PBEsol gives LaFeO3 (space group Pm-3m) a volume of 11.0 Å³/atom. As measured, LaFeO3 (Pnma) has a volume of 12.10 Å³/atom (50 K, diffraction).
PET-OMAD-S (machine-learned potential) gives TiNb4C2N3 (space group R-3m) (at 5 GPa) a volume of 10.3 Å³/atom.
MACE-MPA-0 (machine-learned potential) gives Al<sub>4</sub>P<sub>2</sub>BiSb (space group Pmm2) (under uniaxial strain of +2.4% in the [010] direction) a volume of 25.7 Å³/atom.
rev-vdW-DF2 predicts that Ge<sub>4</sub>SSe<sub>2</sub>Te (space group Pm) ((001) biaxial strain, ε = -0.5%) has a volume of 23.9 Å³/atom.
PBE+D4 gives C15 CaAl<sub>2</sub> (P = 2 GPa) a volume of 20.2 Å³/atom. In experiments on CaAl2 (Fd-3m) at ambient pressure, the volume is 21.49 Å³/atom (diffraction).
PW91 predicts that MgCd<sub>4</sub>Se<sub>3</sub>Te<sub>2</sub> (space group R3m) has a volume of 31.8 Å³/atom.
PBE predicts that zinc-blende InAs (space group F-43m) has a volume of 29.6 Å³/atom. When InAs (F-43m) is measured, the volume is 27.79 Å³/atom (diffraction).
GFN1-xTB (tight binding) gives ordered InP<sub>0.5</sub>As<sub>0.5</sub> (space group Pmn2<sub>1</sub>) a volume of 27.3 Å³/atom.
PBE+D3 gives rutile GeO<sub>2</sub> a volume of 9.9 Å³/atom. Experimentally, it has a volume of 9.26 Å³/atom (diffraction).
r2SCAN predicts that Na<sub>2</sub>NiCl<sub>4</sub> (space group I4<sub>1</sub>/amd) (spin-polarized, FM) has a volume of 22.9 Å³/atom.
PBEsol predicts that Co<sub>2</sub>PtNiSi<sub>4</sub> (space group Pm) ((001) biaxial strain, ε = -3%) has a volume of 12.0 Å³/atom.
SevenNet-l3i5 (machine-learned potential) gives GaNbC2 (space group P63mc) a volume of 13.2 Å³/atom.
PBEsol gives LaLuAl<sub>2</sub>O<sub>6</sub> (space group I-42m) ((100) biaxial strain, ε = +2.4%) a volume of 10.7 Å³/atom.
PBE+D3(BJ) gives HfSnPtSe<sub>6</sub> (space group P3m1) a volume of 23.3 Å³/atom.
PBEsol predicts that γ-CuTi-type ZrAg has a volume of 19.4 Å³/atom. As measured, it has a volume of 19.85 Å³/atom (diffraction).
BLYP predicts that ThSb<sub>2</sub> (space group P4/nmm) has a volume of 32.0 Å³/atom. When it is measured, the volume is 28.97 Å³/atom (diffraction).